1. Mg2HgZn2Se5 (magnesium mercury zinc selenide) (No. 119): HSE high-frequency dielectric constant 5.74, index of refraction (n) 2.40, birefringence magnitude 0.061, reflectance in the transparent region below the gap 0.169, optical polarizability 36.7 Å³ per formula unit
2. BaSrCoF6 (barium strontium cobalt fluoride) (No. 163): PBEsol+U high-frequency dielectric constant 2.27, index of refraction (n) 1.51, birefringence magnitude 0.030, reflectance in the transparent region below the gap 0.041, optical polarizability 11.3 Å³ per formula unit, frequency of the highest polar LO mode 426 cm^-1
3. LaAuOSe (Cmme): r²SCAN high-frequency dielectric constant 7.75, ε_ionic 10.3, index of refraction (n) 2.78, birefringence magnitude 0.357, reflectance in the transparent region below the gap 0.222, optical polarizability 13.7 Å³ per formula unit
4. monoclinic KCrF3: HSE high-frequency dielectric constant 2.27, index of refraction (n) 1.51, birefringence magnitude 0.044, reflectance in the transparent region below the gap 0.041, optical polarizability 5.16 Å³ per formula unit
5. Na3BS3 (No. 15): r²SCAN high-frequency dielectric constant 3.47, index of refraction (n) 1.86, birefringence magnitude 0.172, reflectance in the transparent region below the gap 0.091, optical polarizability 15.5 Å³ per formula unit, frequency of the highest polar LO mode 842 cm^-1
6. RbCdCl3 (rubidium cadmium chloride) (No. 62): r2SCAN and r2SCAN+rVV10 high-frequency dielectric constant 2.98, ε_ionic 3.60, index of refraction (n) 1.73, birefringence magnitude 0.042, reflectance in the transparent region below the gap 0.071, optical polarizability 12.6 Å³ per formula unit; vs experimental value: refractive index = 1.694 (powder, at 589 nm, least principal value, grain immersion in white light)
7. CsCl-type MgO: r²SCAN high-frequency dielectric constant 3.40, ε_ionic 89.2, index of refraction (n) 1.84, birefringence magnitude 0.000, reflectance in the transparent region below the gap 0.088, optical polarizability 1.91 Å³ per formula unit; vs experimental value: MgO (Fm-3m): electronic permittivity = 2.95 (table mostly at 300 K); MgO (periclase, Fm-3m): refractive index = 1.735 (at 589 nm)
8. RbGdO2 (R-3m): HSE high-frequency dielectric constant 3.41, index of refraction (n) 1.85, birefringence magnitude 0.112, reflectance in the transparent region below the gap 0.088, optical polarizability 7.53 Å³ per formula unit